{"compound": "trigonal InGa2N3", "space_group": "#156", "method": "PET-OMat-S (machine-learned potential)", "polycrystalline shear modulus in the Voigt-Reuss-Hill approximation [GPa]": 79.95, "aggregate Young's modulus Y (VRH) [GPa]": 202.7, "stiffness matrix element C11 [GPa]": 256.1, "stiffness matrix element C12 [GPa]": 91.18, "stiffness matrix element C13 [GPa]": 77.18, "stiffness matrix element C33 [GPa]": 305.4}
{"compound": "wurtzite gallium(III) nitride", "space_group": "#186", "experiment": "shear modulus 118 GPa, Young's modulus 287 GPa (wurtzite), C11 390 GPa (wurtzite, single crystal, bulk), C12 145 GPa (wurtzite, single crystal, bulk), C13 106 GPa (single crystal, 300 K)", "method": "PBE", "polycrystalline shear modulus in the Voigt-Reuss-Hill approximation [GPa]": 104.5, "aggregate Young's modulus Y (VRH) [GPa]": 260.3, "stiffness matrix element C11 [GPa]": 323.6, "stiffness matrix element C12 [GPa]": 111.6, "stiffness matrix element C13 [GPa]": 78.09}
{"compound": "monoclinic HfGe2SiO8", "space_group": "#6", "method": "MACE-MPA-0 (machine-learned potential)", "polycrystalline shear modulus in the Voigt-Reuss-Hill approximation [GPa]": 129.2, "aggregate Young's modulus Y (VRH) [GPa]": 323.3, "VRH Poisson's ratio": 0.252, "longitudinal wave speed c_L in a polycrystal [km s⁻¹]": 7.635, "aggregate shear-wave velocity V_S [km s⁻¹]": 4.399, "Debye characteristic temperature from elastic data [K]": 676.2}
{"compound": "rhombohedral ScAlN2", "space_group": "#166", "method": "PET-OMAD-S (machine-learned potential)", "polycrystalline shear modulus in the Voigt-Reuss-Hill approximation [GPa]": 147.5, "aggregate Young's modulus Y (VRH) [GPa]": 363.3, "stiffness matrix element C11 [GPa]": 449.0, "stiffness matrix element C12 [GPa]": 127.2, "stiffness matrix element C13 [GPa]": 97.33, "stiffness matrix element C33 [GPa]": 488.4}
{"compound": "orthorhombic Fe2CoPt2Cu3", "space_group": "#25", "method": "EAM (force field)", "polycrystalline shear modulus in the Voigt-Reuss-Hill approximation [GPa]": 45.60, "aggregate Young's modulus Y (VRH) [GPa]": 124.7}
{"compound": "rhombohedral MnFe2Co", "space_group": "#166", "method": "MACE-MPA-0 (machine-learned potential)", "polycrystalline shear modulus in the Voigt-Reuss-Hill approximation [GPa]": 47.53, "aggregate Young's modulus Y (VRH) [GPa]": 127.7, "stiffness matrix element C11 [GPa]": 256.9, "stiffness matrix element C12 [GPa]": 94.16, "stiffness matrix element C13 [GPa]": 50.59, "stiffness matrix element C33 [GPa]": 317.1}
{"compound": "Sn4C3Ge", "space_group": "P-43m", "method": "LDA", "polycrystalline shear modulus in the Voigt-Reuss-Hill approximation [GPa]": 71.62, "aggregate Young's modulus Y (VRH) [GPa]": 176.5, "stiffness matrix element C11 [GPa]": 178.5, "stiffness matrix element C12 [GPa]": 75.44, "stiffness matrix element C44 [GPa]": 89.29}
{"compound": "orthorhombic Ti2TaVSi4", "space_group": "#25", "method": "PET-OMat-S (machine-learned potential)", "polycrystalline shear modulus in the Voigt-Reuss-Hill approximation [GPa]": 40.02, "aggregate Young's modulus Y (VRH) [GPa]": 108.9, "VRH Poisson's ratio": 0.360, "longitudinal wave speed c_L in a polycrystal [km s⁻¹]": 5.439, "aggregate shear-wave velocity V_S [km s⁻¹]": 2.543, "Debye characteristic temperature from elastic data [K]": 347.5}
{"compound": "hexagonal zinc sulphide", "experiment": "shear modulus 33.3 GPa (single crystal), Young's modulus 87.3 GPa (single crystal), C11 131.2 GPa, C12 59 GPa (single crystal, ultrasonic), C13 46 GPa (single crystal, ultrasonic)", "method": "PBE", "polycrystalline shear modulus in the Voigt-Reuss-Hill approximation [GPa]": 32.67, "aggregate Young's modulus Y (VRH) [GPa]": 84.80, "stiffness matrix element C11 [GPa]": 116.0, "stiffness matrix element C12 [GPa]": 52.02, "stiffness matrix element C13 [GPa]": 39.25}
{"compound": "SnGe3S4", "space_group": "Cmmm", "method": "PET-OMat-S (machine-learned potential)", "polycrystalline shear modulus in the Voigt-Reuss-Hill approximation [GPa]": 32.96, "aggregate Young's modulus Y (VRH) [GPa]": 84.83, "VRH Poisson's ratio": 0.287, "longitudinal wave speed c_L in a polycrystal [km s⁻¹]": 4.940, "aggregate shear-wave velocity V_S [km s⁻¹]": 2.700, "Debye characteristic temperature from elastic data [K]": 323.2}
{"compound": "Cd3ZnSe3Te", "space_group": "P3m1", "method": "PET-OMAD-S (machine-learned potential)", "polycrystalline shear modulus in the Voigt-Reuss-Hill approximation [GPa]": 15.82, "aggregate Young's modulus Y (VRH) [GPa]": 42.97, "stiffness matrix element C11 [GPa]": 71.59, "stiffness matrix element C12 [GPa]": 42.14, "stiffness matrix element C13 [GPa]": 34.82, "stiffness matrix element C33 [GPa]": 87.84}
{"compound": "BaMgOS", "space_group": "Cmcm", "method": "MACE-MPA-0 (machine-learned potential)", "polycrystalline shear modulus in the Voigt-Reuss-Hill approximation [GPa]": 30.31, "aggregate Young's modulus Y (VRH) [GPa]": 76.61, "VRH Poisson's ratio": 0.264, "longitudinal wave speed c_L in a polycrystal [km s⁻¹]": 4.772, "aggregate shear-wave velocity V_S [km s⁻¹]": 2.702, "Debye characteristic temperature from elastic data [K]": 324.4}
{"compound": "rhombohedral NiO (nickel(II) oxide)", "space_group": "#166", "experiment": "shear modulus 90.77 GPa (298 K, Voigt-Reuss-Hill average of measured pseudocubic elastic constants), Young's modulus 231.9 GPa (single crystal, 298 K, Voigt-Reuss-Hill average of measured pseudocubic elastic constants)", "method": "PBEsol+U", "polycrystalline shear modulus in the Voigt-Reuss-Hill approximation [GPa]": 116.5, "aggregate Young's modulus Y (VRH) [GPa]": 298.2, "stiffness matrix element C11 [GPa]": 368.7, "stiffness matrix element C12 [GPa]": 142.4, "stiffness matrix element C13 [GPa]": 163.2, "stiffness matrix element C33 [GPa]": 356.5}
{"compound": "monoclinic ScLuF6", "space_group": "#10", "method": "PBEsol", "polycrystalline shear modulus in the Voigt-Reuss-Hill approximation [GPa]": 43.96, "aggregate Young's modulus Y (VRH) [GPa]": 114.8, "VRH Poisson's ratio": 0.306, "longitudinal wave speed c_L in a polycrystal [km s⁻¹]": 5.393, "aggregate shear-wave velocity V_S [km s⁻¹]": 2.853, "Debye characteristic temperature from elastic data [K]": 405.5}
{"compound": "rhombohedral Al2TeSe", "space_group": "#160", "method": "MACE-MPA-0+D3(BJ) (machine-learned potential)", "polycrystalline shear modulus in the Voigt-Reuss-Hill approximation [GPa]": 16.24, "aggregate Young's modulus Y (VRH) [GPa]": 41.19, "stiffness matrix element C11 [GPa]": 69.09, "stiffness matrix element C12 [GPa]": 23.25, "stiffness matrix element C13 [GPa]": 15.96, "stiffness matrix element C33 [GPa]": 35.23}
{"compound": "Sr3NbHf2O9", "space_group": "P4/mmm", "method": "SevenNet-l3i5 (machine-learned potential)", "polycrystalline shear modulus in the Voigt-Reuss-Hill approximation [GPa]": 80.63, "aggregate Young's modulus Y (VRH) [GPa]": 208.2, "stiffness matrix element C11 [GPa]": 332.7, "stiffness matrix element C12 [GPa]": 86.13, "stiffness matrix element C13 [GPa]": 85.66, "stiffness matrix element C33 [GPa]": 314.3}
{"compound": "cubic NaMgF3 (sodium magnesium fluoride)", "space_group": "#221", "experiment": "NaMgF3 (perovskite, Pnma): shear modulus 46.7 GPa (298 K, Voigt-Reuss-Hill average)", "method": "PBEsol", "polycrystalline shear modulus in the Voigt-Reuss-Hill approximation [GPa]": 44.48, "aggregate Young's modulus Y (VRH) [GPa]": 111.2, "energy relative to the Pnma phase [meV per atom]": 43.55, "VRH Poisson's ratio": 0.249, "longitudinal wave speed c_L in a polycrystal [km s⁻¹]": 6.774}
{"compound": "hexagonal HfSe2 (hafnium diselenide)", "space_group": "#194", "method": "PBE+D3(BJ)", "polycrystalline shear modulus in the Voigt-Reuss-Hill approximation [GPa]": 18.95, "aggregate Young's modulus Y (VRH) [GPa]": 49.25, "total energy relative to the octahedrally coordinated 1T polytype [meV per atom]": 175.5, "VRH Poisson's ratio": 0.299}
{"compound": "rhombohedral In3Ga3AlP7", "space_group": "#160", "method": "PET-MAD-S 1.6+D3(BJ) (machine-learned potential)", "polycrystalline shear modulus in the Voigt-Reuss-Hill approximation [GPa]": 39.47, "aggregate Young's modulus Y (VRH) [GPa]": 100.6, "stiffness matrix element C11 [GPa]": 132.8, "stiffness matrix element C12 [GPa]": 47.18, "stiffness matrix element C13 [GPa]": 39.61, "stiffness matrix element C33 [GPa]": 151.1}
{"compound": "tetragonal TiNbC2", "space_group": "#123", "method": "SevenNet-0 (machine-learned potential)", "polycrystalline shear modulus in the Voigt-Reuss-Hill approximation [GPa]": 134.4, "aggregate Young's modulus Y (VRH) [GPa]": 347.4, "stiffness matrix element C11 [GPa]": 455.2, "stiffness matrix element C12 [GPa]": 251.9, "stiffness matrix element C13 [GPa]": 133.9, "stiffness matrix element C33 [GPa]": 567.4}
{"compound": "monoclinic ScCu2InO4", "space_group": "#10", "method": "SevenNet-0 (machine-learned potential)", "polycrystalline shear modulus in the Voigt-Reuss-Hill approximation [GPa]": 31.95, "aggregate Young's modulus Y (VRH) [GPa]": 88.58, "VRH Poisson's ratio": 0.386, "longitudinal wave speed c_L in a polycrystal [km s⁻¹]": 5.691, "aggregate shear-wave velocity V_S [km s⁻¹]": 2.450, "Debye characteristic temperature from elastic data [K]": 344.6}
{"compound": "rhombohedral YCuOSe", "space_group": "#160", "method": "MACE-MPA-0 (machine-learned potential)", "polycrystalline shear modulus in the Voigt-Reuss-Hill approximation [GPa]": 20.44, "aggregate Young's modulus Y (VRH) [GPa]": 56.29, "stiffness matrix element C11 [GPa]": 164.7, "stiffness matrix element C12 [GPa]": 108.4, "stiffness matrix element C13 [GPa]": 38.17, "stiffness matrix element C33 [GPa]": 78.04}
{"compound": "CsRbFCl", "space_group": "P4mm", "method": "vdW-DF-cx", "polycrystalline shear modulus in the Voigt-Reuss-Hill approximation [GPa]": 7.25, "aggregate Young's modulus Y (VRH) [GPa]": 19.05, "stiffness matrix element C11 [GPa]": 28.99, "stiffness matrix element C12 [GPa]": 15.81, "stiffness matrix element C13 [GPa]": 9.43}
{"compound": "Ga7AlSb2As6", "space_group": "R3", "method": "GFN1-xTB (tight binding)", "polycrystalline shear modulus in the Voigt-Reuss-Hill approximation [GPa]": 30.12, "aggregate Young's modulus Y (VRH) [GPa]": 76.65, "stiffness matrix element C11 [GPa]": 91.77, "stiffness matrix element C12 [GPa]": 33.04, "stiffness matrix element C13 [GPa]": 37.77, "stiffness matrix element C33 [GPa]": 106.3}
{"compound": "cubic Ba2CeRuO6", "space_group": "#225", "method": "SevenNet-0 (machine-learned potential)", "polycrystalline shear modulus in the Voigt-Reuss-Hill approximation [GPa]": 49.73, "aggregate Young's modulus Y (VRH) [GPa]": 131.9, "VRH Poisson's ratio": 0.326, "longitudinal wave speed c_L in a polycrystal [km s⁻¹]": 5.411, "aggregate shear-wave velocity V_S [km s⁻¹]": 2.748, "Debye characteristic temperature from elastic data [K]": 368.4}
{"compound": "monoclinic Ag3Cu3Sn2", "space_group": "#6", "method": "PET-OMAD-S (machine-learned potential)", "polycrystalline shear modulus in the Voigt-Reuss-Hill approximation [GPa]": 32.60, "aggregate Young's modulus Y (VRH) [GPa]": 88.45}
{"compound": "rock-salt lead(II) telluride", "space_group": "#225", "experiment": "shear modulus 23.1 GPa, Young's modulus 58 GPa, C11 107.95 GPa (altaite, 298 K), C12 7 GPa (single crystal, 300 K), C44 13.22 GPa (altaite, 298 K), Poisson's ratio 0.27 (cubic, polycrystal, 293 K)", "method": "revPBE", "polycrystalline shear modulus in the Voigt-Reuss-Hill approximation [GPa]": 22.81, "aggregate Young's modulus Y (VRH) [GPa]": 56.35, "stiffness matrix element C11 [GPa]": 95.10, "stiffness matrix element C12 [GPa]": 5.60, "stiffness matrix element C44 [GPa]": 14.01, "VRH Poisson's ratio": 0.235}
{"compound": "zinc-blende SiGe", "space_group": "#216", "method": "LDA", "polycrystalline shear modulus in the Voigt-Reuss-Hill approximation [GPa]": 62.22, "aggregate Young's modulus Y (VRH) [GPa]": 150.3, "energy relative to the Imm2 phase [meV per atom]": 5.22}
{"compound": "zinc-blende BeS", "space_group": "F-43m", "method": "PBEsol", "polycrystalline shear modulus in the Voigt-Reuss-Hill approximation [GPa]": 66.08, "aggregate Young's modulus Y (VRH) [GPa]": 161.5, "stiffness matrix element C11 [GPa]": 159.8, "stiffness matrix element C12 [GPa]": 65.49, "stiffness matrix element C44 [GPa]": 82.81}
{"compound": "rhombohedral Sn4S7Te", "space_group": "#160", "method": "SevenNet-l3i5 (machine-learned potential)", "polycrystalline shear modulus in the Voigt-Reuss-Hill approximation [GPa]": 15.93, "aggregate Young's modulus Y (VRH) [GPa]": 41.06, "stiffness matrix element C11 [GPa]": 52.42, "stiffness matrix element C12 [GPa]": 19.40, "stiffness matrix element C13 [GPa]": 20.44, "stiffness matrix element C33 [GPa]": 68.38}
{"compound": "WZ indium(III) phosphide", "experiment": "InP (F-43m): shear modulus 34.3 GPa (isotropic average of measured elastic constants), Young's modulus 86 GPa", "method": "LDA", "polycrystalline shear modulus in the Voigt-Reuss-Hill approximation [GPa]": 33.38, "aggregate Young's modulus Y (VRH) [GPa]": 86.50, "relative energy vs. the sphalerite-type polymorph [meV per atom]": 6.96}
{"compound": "tetragonal InGa4As5", "space_group": "#82", "method": "PBEsol", "polycrystalline shear modulus in the Voigt-Reuss-Hill approximation [GPa]": 38.98, "aggregate Young's modulus Y (VRH) [GPa]": 97.82, "stiffness matrix element C11 [GPa]": 110.7, "stiffness matrix element C12 [GPa]": 40.37, "stiffness matrix element C13 [GPa]": 48.45}